hexagonal Nb3S4 in #176
functional: LDA
DOS within ~0.4 eV of E_F: 0.444 states/eV per atom

LaCoSb2 in P4/nmm, (100) surface, 8.7 Å film
functional: HISS
net magnetic moment μ: 0.49 μB per atom

monoclinic Ru2PdNiSi4 in #6
functional: r2SCAN
V/N: 13.4 Å³/atom

tetragonal Ru2InSn in #123, neutral missing Sn atom, 32-atom supercell
functional: r2SCAN+D3(BJ)-ATM
DOS within ~0.4 eV of E_F: 0.872 states/eV per atom

orthorhombic YVO3 in #62
functional: r2SCAN
maximum atom-resolved spin moment: 1.617 Bohr magnetons
observed: ordered moment 1.72 μB (low-temperature perovskite phase (below 75 K), single crystal, for V, neutron diffraction magnetic refinement)

orthorhombic Fr5AuBr4 in #69, S dopant on a Br site (site 2 of 2), 1-in-12 replacement
functional: r2SCAN
substitution energy E_sub: 3.08 eV

orthorhombic Ba2CuO3 in #71, N dopant on an O site (next to 2 Cu), 1-in-15 replacement
functional: PBEsol
DOS within ~0.4 eV of E_F: 0.192 states/eV per atom

trigonal TiWP2 in #164
functional: r2SCAN
unit cell dimension a: 3.235 angstrom
c: 6.498 angstrom
theoretical density: 8.279 g/cm³
average nearest-neighbor distance: 2.473 angstrom
smallest interatomic separation: 2.470 angstrom

tetragonal MnNi2Zn in #123, Ti dopant on a Mn site, 1-in-8 replacement
functional: PBEsol
DOS within ~0.4 eV of E_F: 0.546 states/eV per atom
spin polarization near the Fermi level: -14.26 %
net spin magnetic moment per cell: 32.22 Bohr magnetons
maximum atom-resolved spin moment: 3.497 Bohr magnetons

monoclinic V2Al3 in #12
functional: LDA
remark: doubtful: the average over energy may be far from the value at the Fermi level itself, and can even change the other way
DOS within ~0.4 eV of E_F: 0.505 states/eV per atom

tetragonal SrScSn(100) surface in #129, 7.2 Å thin film
functional: LDA
work function Φ: 3.35 eV

pyrochlore gadolinium stannate, Ge dopant on a Sn site, 1-in-8 replacement
functional: PBEsol
unit cell dimension a: 10.40 angstrom
mean dopant-site bond length (CN = 6): 1.929 angstrom
atomic volume change ΔΩ/Ω_0: -1.613 %

orthorhombic SrTiSi2O7 in #63, In dopant on a Ti site, 1-in-4 replacement
functional: PBEsol
remark: doubtful
calculated largest spacing between adjacent energy levels near the Fermi level: 3.229 eV

orthorhombic GaAl4AsSb4 in #44
functional: PBEsol
lowest ω_opt(Γ) (< 0 if imaginary): 52.23 cm-1

PtPS in P213
functional: PBEsol
remark: without LO-TO splitting
highest phonon wavenumber at q = 0 (without LO–TO splitting): 399 cm-1

tetragonal Tl5Te2Br in #140, neutral missing Br atom, 32-atom supercell
functional: DSH
calculated energy of the lowest unoccupied state relative to the highest occupied state: 0.000 eV